crystal; space group; system; functional; remark; result; experimental value
Hg2MgSSe2; P3m1, trigonal; -; PET-MAD-S 1.6 (machine-learned potential); -; "Voigt–Reuss–Hill shear modulus 15.39 GPa; E_Hill 41.84 GPa; elastic stiffness c11 70.00 GPa; elastic stiffness c12 41.34 GPa; elastic stiffness c13 34.69 GPa; elastic stiffness c33 83.39 GPa"; -
Cs2PtF4Cl2; I4/mmm, tetragonal; -2% uniaxial deformation along [001]; WC; -; "elastic strain energy 0.665 meV/atom; uniaxial normal stress (compression negative) -0.535 GPa"; -
Ta3Ti2CN4; P3m1, trigonal; -; DFT-r2SCAN; -; enthalpy of formation -1.2 eV atom⁻¹; -
In3BAsSb3; Pm, monoclinic; -; MACE-MPA-0 (machine-learned potential); -; "Voigt–Reuss–Hill shear modulus 14.57 GPa; E_Hill 39.52 GPa; Voigt-Reuss-Hill Poisson ratio ν_VRH 0.356; HV (empirical estimate) 2.200 GPa; vL (polycrystal) 3.424 km/s; S-wave velocity of the polycrystalline material 1.619 km/s"; -
Cd2HgZnTe4; P3m1, trigonal; -; PET-OMAD-S (machine-learned potential); -; enthalpy of formation -0.3 eV atom⁻¹; -
Sc3SiTe2; C2/m, monoclinic; -; DFT-PBEsol; doubtful: it relaxed to a cell whose proportions differ from the given one's by over 8%; average volume per atom 23 Å³/atom; -
GaAl2Sb3; I-4m2, tetragonal; -; DD-PBE0; -; calculated E_gap 1.0 eV; -
B3Al4P3As4; R3m, rhombohedral; -; mBEEF; doubtful: it includes the strain energy of another functional's geometry; enthalpy of formation -0.3 eV atom⁻¹; -
Sr3PbTe4; Pmmm, orthorhombic; -; rev-vdW-DF2; -; average volume per atom 36 Å³/atom; -
Sc4O; Pm-3m; -; DFT-PBEsol; -; DOS near EF (about ±0.2 eV) 1.624 states/eV per atom; -
MoPt2-type VPt2; -; -; DFT-HSE06; -; enthalpy of formation -0.6 eV atom⁻¹; formation enthalpy -111.6 kJ/mol (direct synthesis calorimetry at 1473 K)
BaBO3; P1, triclinic; -; DFT-PBEsol; -; total (electronic + ionic) dielectric constant 9; -
In2B6N5P3; P3m1, trigonal; -; DFT-PBEsol; -; lowest ω_opt(Γ) (< 0 if imaginary) 35.01 1/cm; -
RbAgSb2S4; C2, monoclinic; -; DFT-r2SCAN; -; me* 0.42 m0; -
Rb2MgCl4; I4/mmm, tetragonal; -; r2SCAN+D3(BJ)-ATM; -; "⟨ε∞⟩ 2.503; mean long-wavelength refractive index 1.582; optical anisotropy Δn (ne − no) -0.010"; -
Bi3GaSe6; R3m, rhombohedral; -; HSE06+D3(BJ); -; lowest ω_opt(Γ) (< 0 if imaginary) 15.08 1/cm; -
CsFeF6; R-3m, rhombohedral; at the lattice parameters of CsOsF6; r2SCAN+SOC; -; magnetization M 0.4 μB per atom; -
DyNi2O6; P-31m, trigonal; -; TASK; -; "mh* (harmonic average over directions) 2.170 m0; highest spin moment of any atom 5.094 Bohr magnetons"; -
Ca2PdIn; P4/mmm, tetragonal; -; DFT-r2SCAN; -; average volume per atom 25 Å³/atom; -
In2AlGa3As6; P1, triclinic; -; DFT-HSE06; -; calculated minimum direct energy gap 1.166 eV; -
Ti2VNi; P4/mmm, tetragonal; -; DFT-PBEsol; -; "DOS near EF (about ±0.2 eV) 1.108 states/eV per atom; average Fermi velocity 3.017 10⁵ m/s; Voigt–Reuss–Hill shear modulus 46.42 GPa; E_Hill 127.2 GPa; elastic stiffness c11 199.1 GPa; elastic stiffness c12 167.8 GPa"; -
Al2BiSbTe4; P2/m; at 2 GPa; MACE-MPA-0 (machine-learned potential); doubtful: it relaxed to a cell whose proportions differ from the given one's by over 8%; lowest ω_opt(Γ) (< 0 if imaginary) -64.47 1/cm; -
Pd2CuAl; Fmmm, orthorhombic; -; DFT-r2SCAN; -; average volume per atom 14 Å³/atom; -
Li5HF4; R-3m, rhombohedral; (0001)-plane biaxial strain: +3%, cell clamped out of plane; RS-DDH; -; calculated minimum direct energy gap 9.160 eV; -
BeCu2SnTe4; I-42m, tetragonal; -; DFT-HSE06; -; average volume per atom 27 Å³/atom; -
Cd5Se3Te2; Immm, orthorhombic; -; r2SCAN+rVV10; doubtful: it includes the strain energy of another functional's geometry; enthalpy of formation -0.5 eV atom⁻¹; -
LiYSeTe; R3m, rhombohedral; -; PBEsol on HSE06 bands + SOC; -; "directionally averaged electron mobility at room temperature 55.14 cm²/(V s); electron mobility perpendicular to the c axis at room temperature 58.87 cm²/(V s); μn (∥ c, T = 300 K) 47.70 cm²/(V s); one-third of the trace of the hole mobility tensor at room temperature 45.96 cm²/(V s); hole mobility in the ab plane at room temperature 62.60 cm²/(V s); hole mobility along the c axis at room temperature 12.68 cm²/(V s)"; -
HfZrSe3Te; P3m1; -2.25% uniaxial strain along [1-100]; HSE06+D3(BJ); without LO-TO splitting; highest optical phonon frequency at Γ 272 1/cm; -
PbNb2O6; C2/m, monoclinic; -; DFT-PBEsol; without LO-TO splitting; highest optical phonon frequency at Γ 819 1/cm; -
Ti4WPd3; P4/mmm, tetragonal; -; DFT-HSE06; -; DOS near EF (about ±0.2 eV) 0.755 states/eV per atom; -
CuInTeS; Cc, monoclinic; -; DFT-PBEsol; -; "ρ_calc 5.658 g/cc; average nearest-neighbour interatomic distance 2.405 Å; unit-cell edge length a 8.239 Å; unit cell dimension b 8.243 Å; unit-cell parameter c 7.144 Å; lattice parameter β (conventional cell) 125.1 deg"; -
SrSnTe2; R-3m; -; WC; -; calculated E_gap 1.1 eV; -